r²SCAN gives the dilute limit of Ti doping in monoclinic Pd₁₅TiB₈ (space group Cm) a heat of solution of the dopant of -0.15 eV, a heat of solution of the dopant at saturation of 2.65 eV, a change of volume by one atom of the dopant of 2.2 Å³ and a binding energy of the dopant with a vacancy of 0.55 eV.

r2SCAN+rVV10 predicts that Pd3Se4 (space group R-3m) has a bulk modulus of 67 GPa.

HSE06 predicts that moganite-type aluminum phosphate has a computed band gap of 7.71 eV. As measured, AlPO4 (phase not stated) has an optical gap of 8.1 eV.

HSE06 predicts that dolomite-type MgSnB₂O₆ has a bulk modulus in HSE06 of 151 GPa, a shear modulus in HSE06 of 89 GPa and a Young's modulus in HSE06 of 223 GPa.

r²SCAN predicts that a (101)-oriented surface of tetragonal Sn₃NiSr (space group I4mm) (NSP calculation) has a surface energy of 0.72 J/m2.

r²SCAN predicts that rhombohedral MgPbO₃ (space group R3c) has a depth of the self-trapped hole's level of 1.13 eV and a hole self-trapping energy of 0.284 eV.

r²SCAN predicts that orthorhombic YGe₅ (space group Cmcm) has a net magnetic moment of 0.00 μB/atom.

r²SCAN gives beta-tin Ge (space group I41/amd) a volume of 18.7 Å³/atom. Measurements on Ge (Fd-3m) find a volume of 22.63 Å³/atom (diffraction).

r²SCAN gives orthorhombic Al₂Cu₃La (space group Cmmm) a phonon-limited resistivity at 300 K along the best direction in r2SCAN of 13.89 μΩ cm, a ratio of the highest to the lowest resistivity by direction in r2SCAN of 1.36, a phonon-limited resistivity at 77 K by Ziman's formula in r2SCAN of 2.42 μΩ cm, a rise of the phonon-limited resistivity with temperature at 300 K in r2SCAN of 0.368 % per K, a Drude lifetime of the electrons at 300 K in r2SCAN of 12.3 fs and a plasma energy in r2SCAN of 4.99 eV.

r2SCANh gives Cs3In2I7 (space group C2/m) a volume of 57.8 Å³/atom.

r²SCAN gives orthorhombic Re₂LaSi₂ (space group Imma) an elongation of the equilibrium shape of 1.03, a flatness of the equilibrium shape of 1.373, a share of the equilibrium shape on its main form of face of 18 %, a mean surface energy of the equilibrium shape of 1.88 J/m², a formation energy of a 5 nm particle of -0.311 eV per atom and a sphericity of the equilibrium shape of 0.95.

r2SCAN, Reuss's bound at 300 K predicts that Ta7Cr (space group R-3m) has a Reuss bulk modulus at 300 K by r2SCAN of 180.6 GPa.

r2SCAN+rVV10 predicts that monoclinic GaCu₂Te₃ (space group Cc) has a density of 6.16 g/cm³, an energy above competing phases of -3 meV/atom, a cohesive energy of 3.37 eV/atom and a states at Fermi level of 0.40 per eV per atom.

r2SCAN+rVV10 predicts that Zn2InBi5 (space group Cm) has a formation energy of 0.10 eV/atom.

r2SCAN+rVV10 gives monoclinic strontium dialuminate (space group C2/c) (remark: or more) a hole mass in the heaviest direction of 50 mₑ.

r²SCAN gives rhombohedral Sc₂CS (space group R3̄m) a density of 3.65 g/cm³, an energy above competing phases of -62 meV/atom and a cohesive energy of 6.20 eV/atom.

r²SCAN gives monoclinic Au₆AgMg₃ (space group P2₁/m) a net magnetic moment of 0.00 μB/atom.

r2SCAN+U ΔSCF, scaled to measurement predicts that Li3GdI3Br3 (space group R3) has an estimated energy of Ce³⁺'s lowest 4f-5d absorption of 3.28 eV.

r²SCAN gives tetragonal Co₂LaAs₂ (space group I4/mmm) a density of 7.83 g/cm³, an energy above competing phases of 59 meV/atom, a cohesive energy of 4.58 eV/atom and a states at Fermi level of 0.50 per eV per atom.

derived from HSE06, and from the study of doping limits (r2SCAN, against HSE06's band edges) gives monoclinic Zn₂Si₂As₃P (space group C2) a span between the two doping limits of 1.75 eV.

r2SCAN0 predicts that tetragonal SnHf₁₆Ba₁₅O₄₈ (space group I4mm) has a volume of 14.4 Å³/atom.

r²SCAN gives a (010)-oriented surface of orthorhombic Rh₁₄Ca₅B₁₀ (space group Fmmm) a surface energy of 1.86 J/m2.

r²SCAN gives triclinic WZr₆Y₁₇O₃₆ (space group P1) a computed band gap of 0.81 eV.

r²SCAN gives monoclinic CsAsSe₂ (space group P2₁/c) a shear modulus of 7 GPa and a Young's modulus of 17 GPa.

r²SCAN gives a (110)-oriented surface of monoclinic SbO₅P (space group C2/c) an ionization energy of 9.34 eV.

r²SCAN predicts that a (101̄0)-oriented surface of hexagonal Pb₃BaO₄ (space group P6̄2c) has a surface energy of 0.38 J/m2.

r2SCAN0 predicts that Ba24Sr11ZnO36 (space group Pm) has a density of 5.76 g/cm³ and an energy above competing phases of 40 meV/atom.

an estimate of Ce³⁺'s light (PBEsol ΔSCF and a learned potential's force constants, scaled to measurement) gives rhombohedral InY₃O₆ (space group R3̄) an estimated energy of Ce³⁺'s 5d-4f emission of 2.99 eV.

r²SCAN gives a nickel interstitial in hexagonal Zr₄AlN₃ (space group P6₃/mmc) a binding energy of one added Ni atom of 0.80 eV, a volume that one added Ni atom takes up of 3.7 Å³ and a change of the cell's net moment with one Ni atom added of 0.00 μB.

r²SCAN predicts that cubic In₂Pd (space group Fm3̄m) has a density of 8.53 g/cm³, an energy above competing phases of 9 meV/atom, a cohesive energy of 3.44 eV/atom and a states at Fermi level of 0.37 per eV per atom.

r²SCAN gives a (001)-oriented surface of orthorhombic Ni₂Co (space group Immm) a surface energy of 2.56 J/m2.

r2SCAN+D4 gives La4Ir2NCl (space group R-3m) (no spin) a computed band gap of 0.00 eV.